First-principles data

Formula & Symmetry & System & Method & Result & lab value \\
\hline
BaZnGe & P63/mmc & - & DFT (r2SCAN) & mass density 5.52 g/cm³; E_hull (compound itself excluded from the hull) -52 meV per atom; cohesion energy 3.06 eV/atom; DOS at EF 0.17 per eV per atom & - \\
indium aluminum telluride (InAlTe3) & Cc, No. 9 & - & HSEsol & ΔEf -0.47 eV/atom & - \\
barium calcium cobalt nitride (BaCaCoN2) & C2/m, No. 12 & (11-2) face & DFT (r2SCAN) & surface energy γ 0.69 J m⁻² & - \\
Mg2Cd2Te3Se & Cmm2, No. 35 & - & r2SCAN+rVV10 & rigidity modulus 14 GPa; E-modulus 37 GPa & - \\
manganese gallium silicide (MnGaSi) & P4/nmm, No. 129 & - & DFT (r2SCAN) & net magnetization 0.75 μ_B/atom & - \\
monoclinic NaSbS2 & C2/c, No. 15 & - & r2SCAN+rVV10 & atomic volume 23.6 Å³/atom & NaSbS2 (P-1): volume = 23.95 Å³/atom (diffraction) \\
Ca2PH & R-3m, No. 166 & - & DFT (r2SCAN) & net magnetization 0.00 μ_B/atom & - \\
strontium magnesium phosphide (Sr2MgP2) & Cmc2_1, No. 36 & (150) face & r2SCAN+rVV10 & surface energy γ 0.94 J m⁻² & - \\
TiW7 intermetallic & P4/mmm, No. 123 & (102) face & DFT (r2SCAN) & surface energy γ 3.67 J m⁻² & - \\
BaCa2MgSi2O8 & P-3, No. 147 & gap: HSE06, wavelength: 193, thickness: 500 & r2SCAN with independent particles and HSE06's gap, at long wavelengths & static refractive index in the independent-particle approximation 1.74; long-wavelength birefringence in the independent-particle approximation 0.029 & - \\
Pd & Fm-3m & - & DFT (r2SCAN) & ΔEf 0.00 eV/atom & - \\
niobium cobalt silicide (NbCoSi) & Pnma, No. 62 & - & DFT (r2SCAN) & ΔEf -0.69 eV/atom & - \\
V2WMo intermetallic & Fm-3m, No. 225 & - & DFT (r2SCAN) & ΔEf -0.10 eV/atom & - \\
wurtzite CoO & P6_3mc, No. 186 & - & r2SCAN+U & atomic volume 11.9 Å³/atom & CoO (Fm-3m): volume = 9.68 Å³/atom (diffraction) \\
calcium-ferrite-type CaGa2O4 & Pnma, No. 62 & - & DFT (r2SCAN) & bulk modulus B 190 GPa & - \\
LiSrPO4 & P61 & - & hybrid DFT (HSE06) & theoretical smallest valence-to-conduction band separation at the same k-point 7.13 eV & - \\
hafnium titanium carbide (HfTi2C3) & Immm, No. 71 & double counting: fixed, bands: pbesol, kelvin: 600 & PBEsol+DMFT at 600 K with a fixed double counting & share of the density of states projected onto magnetic ions at the poorer gap edge in dynamical mean-field theory (0 if there is no gap or a wide band sets it) 0.00 % & - \\
zirconium sulfide (Zr5S2) & C2/c, No. 15 & (201) face & DFT (r2SCAN) & work function 3.46 eV & - \\
Ta4NbGeB2 & I4/mcm, No. 140 & - & the RPA on the volume (on r2SCAN's orbitals) & volume in the random-phase approximation 14.07 Å³/atom & - \\
Gd5Au2Te & I4/mcm & - & DFT (r2SCAN) & rigidity modulus 22 GPa; E-modulus 60 GPa & - \\
manganese cobalt copper germanide (MnCoCuGe2) & P3m1, No. 156 & - & DFT (r2SCAN) & rigidity modulus 64 GPa; E-modulus 164 GPa & - \\
magnesium phosphide (MgP2) & Pna2_1, No. 33 & - & DFT (r2SCAN) & mass density 2.07 g/cm³; E_hull (compound itself excluded from the hull) 63 meV per atom; cohesion energy 3.31 eV/atom & - \\
yttrium molybdenum oxide (Y2Mo2O7) & I4_1/a, No. 88 & - & r2SCAN+U & rigidity modulus 92 GPa; E-modulus 239 GPa & - \\
Mg2ScSbO6 & R3 & - & hybrid DFT (HSE06) & theoretical bandgap 5.71 eV & - \\
potassium copper hafnium sulfide (KCuHfS3) & Cmcm, No. 63 & (010) face & DFT (r2SCAN) & ionization energy 1.99 eV & - \\
cesium cobalt fluoride (Cs3Co2F9) & C2/c, No. 15 & - & r2SCAN+U & ΔEf -2.61 eV/atom & - \\
Sm2MgRh2 intermetallic & Immm, No. 71 & - & DFT (PBEsol) & f → unoccupied band transition energy within Hubbard-I 5.2 eV & - \\
lanthanum palladium antimonide (LaPd2Sb2) & P4/nmm, No. 129 & - & DFT (r2SCAN) & atomic volume 23.0 Å³/atom & - \\
Nd3Ni2Al5 & P4/mbm & - & DFT (r2SCAN) & mass density 5.67 g/cm³; E_hull (compound itself excluded from the hull) 37 meV per atom; DOS at EF 0.22 per eV per atom & - \\
Nb2BS MAX phase & - & - & DFT (r2SCAN) & ΔEf -1.02 eV/atom & - \\
wurtsalt ZnZrN2 & - & - & r2SCANh & net magnetization 0.00 μ_B/atom & - \\
cesium telluride (Cs2Te2) & Pbam, No. 55 & - & DFT (r2SCAN) & net magnetization 0.00 μ_B/atom & - \\